Computed values

Crystal & Space group & Case & Functional & Volume per atom [A^3/atom] & measured \\
\hline
GeSi3 & P3m1 & -1% uniaxial strain along [0001] & SCAN & 20.5 & - \\
NiPt3Al4 & Im-3m, cubic & - & PBEsol & 13.8 & - \\
half-Heusler ScNiSb & F-43m, cubic & - & PBEsol & 18.3 & - \\
RuGe2 & I4/mmm, tetragonal & - & r2SCAN & 15.1 & - \\
rock-salt indium(II) telluride & - & at 6 gigapascals & r2SCAN & 27.3 & InTe (Fm-3m) at ambient pressure: volume = 29.22 Å³/atom (diffraction) \\
KYS2 & R-3m, rhombohedral & - & PBEsol & 25.1 & volume = 25.54 Å³/atom (293 K, diffraction) \\
rock-salt BaSe & Fm-3m & - & PBE & 37.8 & volume = 35.94 Å³/atom (diffraction) \\
theta-tantalum(III) nitride & P-6m2, hexagonal & - & rev-vdW-DF2 & 10.8 & volume = 10.78 Å³/atom (diffraction) \\
B2 CoAl & Pm-3m & +1.5% biaxial strain in the (111) plane & PBEsol & 11.5 & - \\
molybdenum diphosphide (MoP2) & P6/mmm, hexagonal & - & PBE & 14.0 & - \\
AlB2-type titanium diboride & P6/mmm, hexagonal & at 5 gigapascals & PBE & 8.4 & TiB2 (P6/mmm) at ambient pressure: volume = 8.55 Å³/atom (diffraction) \\
aluminium arsenide (AlAs) & - & -2% axial strain in the [111] direction & PET-OMat-S (machine-learned potential) & 23.3 & unstrained AlAs (F-43m): volume = 22.67 Å³/atom (diffraction) \\
TiMoHfC & P63mc & - & MACE-MPA-0 (machine-learned potential) & 14.9 & - \\
rock-salt columbium carbide & - & +0.75% axial strain in the [001] direction & SevenNet-0 (machine-learned potential) & 11.5 & unstrained NbC (Fm-3m): volume = 11.16 Å³/atom (diffraction) \\
elemental sodium (Na) & Im-3m, cubic & - & PBEsol & 36.3 & volume = 39.49 Å³/atom (293 K, diffraction) \\
TiAl & P-3m1 & 2 + 2 superlattice & PET-OMat-S (machine-learned potential) & 16.8 & - \\
NiGa & R-3m, rhombohedral & - & PBEsol & 11.9 & NiGa (Pm-3m): volume = 12.09 Å³/atom (diffraction) \\
AlB2N2P & P3m1 & - & r2SCAN & 9.6 & - \\
LiNbO3-type lithium metatantalate & - & - & PET-OMAD-S (machine-learned potential) & 10.5 & volume = 10.56 Å³/atom (diffraction) \\
anatase (titanium(IV) oxide) & - & - & WC & 11.3 & volume = 11.35 Å³/atom (298 K, diffraction) \\
CsSnP & P4/nmm, tetragonal & - & MACE-MPA-0 (machine-learned potential) & 44.2 & - \\
Zr3Al & Pm-3m & at 4 GPa & LDA & 19.1 & Zr3Al (Pm-3m) at ambient pressure: volume = 21.18 Å³/atom (diffraction) \\
Li2AuIn & F-43m, cubic & - & LDA & 16.1 & volume = 16.90 Å³/atom (diffraction) \\
Mg3ZnO4 & Pm-3m, cubic & - & r2SCAN & 9.4 & - \\
rock-salt calcium monoselenide & Fm-3m, cubic & +3% axial strain in the [001] direction & PBE & 27.0 & - \\
fluorite-type nickel disilicide & - & - & vdW-DF & 14.3 & volume = 13.17 Å³/atom (diffraction) \\
zinc-blende beryllium monosulfide & F-43m, cubic & - & LDA & 13.8 & - \\
layered alpha-lithium aluminium oxide & - & under biaxial strain of +1.6% in the (11-20) plane & r2SCAN & 8.2 & unstrained LiAlO2 (P41212): volume = 10.52 Å³/atom (diffraction) \\
MgHgS2 & P-4m2, tetragonal & - & PET-MAD-S 1.6+D3(BJ) (machine-learned potential) & 23.9 & - \\
B2 PdCu & Pm-3m, cubic & +2% axial strain in the [110] direction & PBE & 13.8 & unstrained PdCu (Pm-3m): volume = 13.34 Å³/atom (diffraction) \\
ZnCNi3 & Pm-3m & - & PET-OMat-S (machine-learned potential) & 10.6 & - \\
CsRbI2 & P4/mmm, tetragonal & - & LDA & 48.6 & - \\